| Crystal | Symmetry | Case | Method | Remark | Result | expt. |
|---|---|---|---|---|---|---|
| Mo4S5Se3 | Cm | - | PET-MAD-S 1.6+D3(BJ) (machine-learned potential) | - | volume per atom 18.8 Å³/atom | - |
| CoPdOSe | R3m | - | r2SCAN | doubtful: it includes the strain energy of another functional's geometry | formation energy per atom -0.43 eV/atom | - |
| FeSb | P63/mmc | spins ferromagnetic | r2SCAN | doubtful: it includes the strain energy of another functional's geometry | formation energy per atom 0.16 eV/atom | FeSb (P63/mmc): formation enthalpy -10 kJ/mol (298 K) |
| SnGe2Si3N8 | Pm | - | HSE06@PBE | - | theoretical E_g^dir 4.040 eV | - |
| ZnMg6S7 | R-3m | - | PBEsol | - | theoretical bandgap energy 1.77 eV | - |
| TaP4 | P4/mmm | - | r2SCAN | - | near-Fermi-level density of states (DOS, window half-width ≈ 0.4 eV) 0.358 states/eV per atom | - |
| ordered Hf0.5Zr0.5O2 | P-4m2 | - | GW (G₀W₀@PBE) | - | theoretical E_g^dir 5.914 eV | - |
| chalcopyrite silver gallium telluride | - | - | r2SCAN | - | volume per atom 30.6 Å³/atom | volume 29.51 Å³/atom (diffraction) |